DFT results

Task: estimate the GFN1-xTB (tight binding) result for Ti<sub>3</sub>SnO<sub>8</sub> in #12.
Answer: calculated smallest direct gap 1.527 eV

Q: What does PET-OMat-S (machine-learned potential) give for cubic Na<sub>3</sub>Bi?
A: The volume is 28.7 Å³ per atom.

Q: What does LDA give for BaSrHfTiO<sub>6</sub> in #25?
A: The lattice constant a is 5.626 Å, the lattice constant b is 5.630 Å, the lattice constant c is 4.056 Å, the density is 7.074 g/cm³ and the mean distance to the nearest neighbour is 2.095 Å.

Q: What does GGA-PBE give for Pb3S2Se in I4/mmm (+1.6% biaxial strain in the (001) plane)?
A: The electron effective mass is 0.16 electron masses.

Q: What does GGA-PBEsol give for ZrSiC<sub>2</sub> in #160 (uniaxial strain ∥ [0001]: +2.25%)?
A: The calculated band gap is 0.87 eV.

Task: estimate the PBE+U result for Cs<sub>2</sub>Li<sub>3</sub>VO<sub>4</sub> in #72.
Answer: volume 15.9 Å³ per atom

Q: What does r²SCAN+rVV10 give for Lu<sub>2</sub>Bi<sub>2</sub>AsCl in #156?
A: The volume is 28.2 Å³ per atom.

Task: estimate the PET-OMat-S (machine-learned potential) result for ScGa<sub>2</sub>PO<sub>7</sub> in #8 (uniaxial strain ∥ [010]: +1.5%).
Answer: energy relative to the unstrained cell 0.905 meV/atom and uniaxial stress, positive in tension 1.625 GPa

Task: estimate the GFN1-xTB (tight binding) result for InGa<sub>3</sub>AlP<sub>5</sub> in #160 (under biaxial strain of +1.5% in the (0001) plane).
Answer: volume 23.3 Å³ per atom

Task: estimate the PET-OMAD-S (machine-learned potential) result for TiSe<sub>2</sub> in #137.
Answer: formation energy -0.78 eV per atom

Task: estimate the GFN1-xTB (tight binding) result for 2H-SiC (under biaxial strain of -1.5% in the (0001) plane).
Answer: energy relative to the unstrained cell 8.014 meV/atom and mean in-plane stress, positive in tension -7.725 GPa

Task: estimate the HSE06@PBE result for SiGe5 in I-4m2 (at 4.5 GPa).
Answer: calculated band gap 0.89 eV

Task: estimate the GGA-PBEsol result for β-Li<sub>3</sub>Sb.
Answer: volume 17.2 Å³ per atom
Experimentally, it has a volume of 17.75 Å³/atom (diffraction).

Task: estimate the GGA-PBEsol result for CdHgSTe in #156 (remark: without LO-TO splitting).
Answer: highest zone-center phonon 257 cm⁻¹

Task: estimate the WC result for TiN.
Answer: density of states within about 0.2 eV of the Fermi level 0.402 states/eV per atom and mean Fermi velocity 7.357 10⁵ m/s

Task: estimate the PET-OMat-S (machine-learned potential) result for Sn2GeSi in P-4m2 (-0.5% biaxial strain in the (001) plane).
Answer: volume 28.8 Å³ per atom